Formula & Space group & System & Theory & Remark & Result & measured \\
\hline
ditin trisulfide & C2/m, monoclinic & - & rVV10 & - & N(E) within ~0.4 eV of E_F 0.454 states/eV per atom; highest zone-center phonon frequency of the computed cell 269.0 cm^-1 & - \\
ReSSe & P3m1, trigonal & - & rVV10 & - & N(E) within ~0.4 eV of E_F 0.937 states/eV per atom; arithmetic mean of the Voigt and Reuss shear moduli 15.58 GPa; isotropic Young's modulus in the Voigt–Reuss–Hill (VRH) scheme 41.02 GPa; c11 58.31 GPa; c12 16.15 GPa; c13 32.40 GPa & - \\
Ba2Y2Zn3Ag5 & P1, triclinic & - & GGA-PBEsol & - & N(E) within ~0.4 eV of E_F 0.668 states/eV per atom; arithmetic mean of the Voigt and Reuss shear moduli 16.05 GPa; isotropic Young's modulus in the Voigt–Reuss–Hill (VRH) scheme 43.27 GPa; highest zone-center phonon frequency of the computed cell 169.3 cm^-1; E_mix (ref. BaYZn4 and BaYAg4, both Immm) -17.01 meV/atom; isotropic Poisson ratio (VRH) 0.348 & - \\
SrTaO3 & P4/mbm, tetragonal & - & HISS+SOC & - & N(E) within ~0.4 eV of E_F 0.196 states/eV per atom & - \\
Pb3Ge2Sn & P3m1, trigonal & - & r2SCAN meta-GGA & - & N(E) within ~0.4 eV of E_F 0.351 states/eV per atom & - \\
TaNb7AlGaGe2 & P1, triclinic & - & r2SCAN meta-GGA & - & N(E) within ~0.4 eV of E_F 0.658 states/eV per atom; highest zone-center phonon frequency of the computed cell 398.4 cm^-1; E_mix (ref. Ta8AlGaGe2 and Nb8AlGaGe2, both P422) -0.060 meV/atom & - \\
Ca2P & R-3m, rhombohedral & - & rVV10 & - & N(E) within ~0.4 eV of E_F 0.566 states/eV per atom; highest zone-center phonon frequency of the computed cell 284.1 cm^-1 & - \\
Zr3CuAu2Ga3Sn3 & P-1 & -3% biaxial strain in the (010) plane & r²SCAN+SOC & - & N(E) within ~0.4 eV of E_F 0.386 states/eV per atom & - \\
Ba2SnGe & C2, monoclinic & - & GGA-PBEsol & - & N(E) within ~0.4 eV of E_F 0.493 states/eV per atom & - \\
CdTe5 & P2/m, monoclinic & - & OFR2 & - & N(E) within ~0.4 eV of E_F 0.444 states/eV per atom & - \\
BaTiP2 & C2/m, monoclinic & - & r2SCAN meta-GGA & - & N(E) within ~0.4 eV of E_F 0.268 states/eV per atom & - \\
Sb4Si3GeS4 & I-42m, tetragonal & - & r²SCAN+rVV10 & - & N(E) within ~0.4 eV of E_F 0.426 states/eV per atom & - \\
zirconium disilicide & P2_1/m, monoclinic & - & r²SCAN+SOC & - & N(E) within ~0.4 eV of E_F 0.269 states/eV per atom & - \\
PtMn & P4/mmm, tetragonal & (110) in-plane biaxial strain of +1.5% & GGA-PBEsol & - & N(E) within ~0.4 eV of E_F 0.626 states/eV per atom; highest zone-center phonon frequency of the computed cell 225.5 cm^-1; largest local magnetic moment (spin contribution) 3.534 μB; ΔE vs. the undeformed cell 5.607 meV/atom; half-trace of the in-plane stress tensor (compression negative) 4.248 GPa & unstrained PtMn (P4/mmm): ordered moment = 4.3 μB (powder, for Mn, 295 K, neutron diffraction) \\
Ca6AgAuGa4 & I4/mmm, tetragonal & - & GGA-PBEsol & - & N(E) within ~0.4 eV of E_F 0.508 states/eV per atom & - \\
TiSn3Se8 & P2/m, monoclinic & - & rev-vdW-DF2 & - & N(E) within ~0.4 eV of E_F 0.336 states/eV per atom & - \\
Mg9InSi2 & P4/mmm, tetragonal & - & r2SCAN meta-GGA & - & N(E) within ~0.4 eV of E_F 0.340 states/eV per atom & - \\
Au2Ag8InSb & C2/m, monoclinic & at 10 GPa & TM & doubtful & N(E) within ~0.4 eV of E_F 0.231 states/eV per atom & - \\
CuAu2SbSe4 & I-4, tetragonal & - & r2SCAN meta-GGA & - & N(E) within ~0.4 eV of E_F 0.361 states/eV per atom; highest zone-center phonon frequency of the computed cell 195.1 cm^-1 & - \\
AlB2-type manganese diboride & - & +1.12% shear, axes [0001] and [11-20] & optB88-vdW & - & N(E) within ~0.4 eV of E_F 0.283 states/eV per atom; largest local magnetic moment (spin contribution) 2.276 μB; ΔE vs. the undeformed cell 0.369 meV/atom; σ_shear 1.384 GPa & unstrained MnB2 (P6/mmm): ordered moment = 2.6 μB (for Mn, 77 K) \\
La6Al2CO & Fm-3m, cubic & - & HSEsol & - & N(E) within ~0.4 eV of E_F 0.401 states/eV per atom & - \\
WAl & P-1, triclinic & constrained to the WPt lattice & GGA-PBEsol & - & N(E) within ~0.4 eV of E_F 0.497 states/eV per atom; Drude ħω_p (rms average over x, y and z) 6.390 eV; mean ρ_0 × λ over crystal directions 8.852 10⁻¹⁶ Ω m² & - \\
CaPd3Au2 & Cmmm, orthorhombic & - & GGA-PBEsol & - & N(E) within ~0.4 eV of E_F 0.569 states/eV per atom & - \\
Fe2CoNiPd4P4 & I-42m, tetragonal & +4.5% shear, axes [100] and [001] & r2SCAN meta-GGA & - & N(E) within ~0.4 eV of E_F 0.360 states/eV per atom; ΔE vs. the undeformed cell 3.445 meV/atom; σ_shear 2.019 GPa & - \\